orthorhombic KO₄Cl by PBE -> volume 16.2 Å³ per atom [measured: volume = 14.80 Å³/atom (120 K, diffraction)]
rhombohedral K2Sn2O3 [R-3m] by LDA -> volume 20.0 Å³ per atom [measured: volume = 21.28 Å³/atom (diffraction)]
VGe2Sb [R3m] by PET-MAD-S 1.6 (machine-learned potential) -> volume 19.8 Å³ per atom
cubic BaZrO3 [Pm-3m] by PBEsol -> volume 14.6 Å³ per atom [measured: volume = 14.73 Å³/atom (diffraction)]
InGaO₃ [R3̄] by PBE -> volume 11.6 Å³ per atom [measured: InGaO3 (P63/mmc): volume = 11.42 Å³/atom (diffraction)]
LaCe₂Ir₉ [R3m] by PET-OMat-S (machine-learned potential) -> volume 18.3 Å³ per atom
4H-Ag [P63/mmc] by PET-MAD-S 1.6 (machine-learned potential) -> volume 17.5 Å³ per atom [measured: volume = 18.04 Å³/atom (diffraction)]
Cd4Mg4Se3Te5 [Pm] by PET-OMat-S (machine-learned potential) -> volume 32.6 Å³ per atom
ordered In₀.₅Ga₀.₅PN₂O [P1] by PBEsol -> volume 12.5 Å³ per atom
K₂FCl [Pma2] by PET-MAD-S 1.6 (machine-learned potential) -> volume 26.8 Å³ per atom
Hf2CN [P4/mmm] by MACE-MPA-0 (machine-learned potential) -> volume 11.9 Å³ per atom
ordered BiSbSe₁.₅Te₁.₅ [Cm] by SevenNet-l3i5+D3(BJ) (machine-learned potential) -> volume 30.3 Å³ per atom
In₄B₂As₅P [P1] by PBEsol -> volume 22.0 Å³ per atom
ordered Cd₀.₅Zn₀.₅Te [P3m1] by PBEsol -> volume 31.0 Å³ per atom
WSiC₂ [P3m1] by PBEsol -> volume 11.5 Å³ per atom
rutile tin dioxide [P4₂/mnm] by SevenNet-l3i5 (machine-learned potential) -> volume 12.6 Å³ per atom [measured: volume = 11.92 Å³/atom (diffraction)]